According to r2SCAN+D4, As2SSe2 (space group R-3m) has a calculated band gap of 0.7 eV. When As2SSe2 (amorphous) is measured, the optical gap is 1.94 eV.
At the HSE level, BaCaAs2 (space group P-6m2) shows a calculated band gap of 0.5 eV.
At the GW (G0W0 from PBEsol) level, Tl2MgCaBr6 (space group R-3) shows a calculated band gap of 5.3 eV.
At the r2SCAN-L level, B2NP (space group I-42d) (-2% [100] uniaxial strain) shows a calculated band gap of 2.4 eV.
According to r2SCAN+rVV10, SnBr2 (space group C2/m) (-1.5% [100] uniaxial strain) has a calculated band gap of 2.0 eV. In experiments on unstrained SnBr2 (Pnma), the band gap is 3.4 eV (powder, 300 K, diffuse reflectance).
At the GGA-PBEsol level, CoInK2O4 (space group Cm) shows a calculated band gap of 0.5 eV.
At the GGA-PBEsol level, CdO (space group P63/m) (remark: doubtful: the gap is so narrow that the bands may be crossed or inverted) shows a calculated band gap of 0.1 eV. When CdO (rock-salt, Fm-3m) is measured, the band gap is 0.8 eV (298 K, indirect).
At the HSE level, SnSc2 (space group P63/mmc) shows a calculated band gap of 0.0 eV.
At the HSE level, cinnabar CdTe (space group P3121) (+2.4% biaxial strain in the (10-10) plane, other dimensions held) shows a calculated band gap of 0.8 eV. As measured, unstrained CdTe (phase not stated) has a band gap of 1.5 eV (bulk crystal).
According to HSE, In3N2As (space group I-4m2) has a calculated band gap of 0.0 eV.
According to HSE, PtAsS (space group Pmn21) has a calculated band gap of 0.0 eV.
According to GGA-PBEsol, MgHg2Zn2S5 (space group I-4m2) has a calculated band gap of 0.7 eV.
At the SOGGA level, CoPt2Cu3 (space group Cmcm) shows a calculated band gap of 0.0 eV.
According to M06, Pb3BeS4 (space group I-42m) has a calculated band gap of 1.3 eV.
According to HSE, PdTa4 (space group I4/mmm) has a calculated band gap of 0.0 eV.
According to HISS, Al3GaN2Sb2 (space group Cmm2) has a calculated band gap of 0.0 eV.
According to GGA-PBEsol, CaZrGe2O7 (space group C2) has a calculated band gap of 4.1 eV.
At the HSE level, GaAl2B2N5 (space group R3m) (-0.75% biaxial strain in the (0001) plane) shows a calculated band gap of 3.7 eV.
At the GAM level, Si3Ge3N8 (space group Cc) shows a calculated band gap of 3.7 eV.
At the revM11 level, CdSe (space group Cmc21) shows a calculated band gap of 5.8 eV. In the lab, CdSe (P63mc) shows a band gap of 1.7 eV (bulk).
At the HSE level, La4Se3O4 (space group Amm2) shows a calculated band gap of 2.2 eV. In experiments on La4Se3O4 (Amm2), the band gap is 1.89 eV (diffuse reflectance).
At the GGA-PBEsol level, Al3BN2P2 (space group P-4m2) shows a calculated band gap of 0.2 eV.
According to B1WC, TcBa2H7 (space group Cm) (+2.25% [001]/[010] shear strain) has a calculated band gap of 2.7 eV.
According to r2SCAN-L, Ba2Ga3Si3In2 (space group C2) has a calculated band gap of 0.0 eV.
At the HISS level, SnHgCu2S2Te2 (space group Fmm2) (remark: doubtful) shows a calculated band gap of 0.8 eV.
According to r²SCAN, BeLiP (space group P63/mmc) has a calculated band gap of 1.8 eV.
According to DD-r2SCANH, LiTaNb2O8 (space group Cm) has a calculated band gap of 4.7 eV.
According to HSE, GdSiO (space group C2/m) has a calculated band gap of 1.1 eV.
At the r²SCAN level, MoTiCN (space group P31m) (with the lattice vectors of HfMoCN) shows a calculated band gap of 0.0 eV.
According to HSE, NbW2Mo9 (space group Immm) (+1.5% biaxial strain in the (010) plane, other dimensions held) has a calculated band gap of 0.0 eV.
According to sX-LDA, beta-cristobalite SiO2 (space group I-42d) (-2% [110] uniaxial strain) has a calculated band gap of 7.5 eV. Measurements on unstrained SiO2 (phase not stated) find a band gap of 8.8 eV (approximate value).
According to TASK, AuAlS2 (space group C2/c) (+0.75% biaxial strain in the (001) plane) has a calculated band gap of 1.9 eV.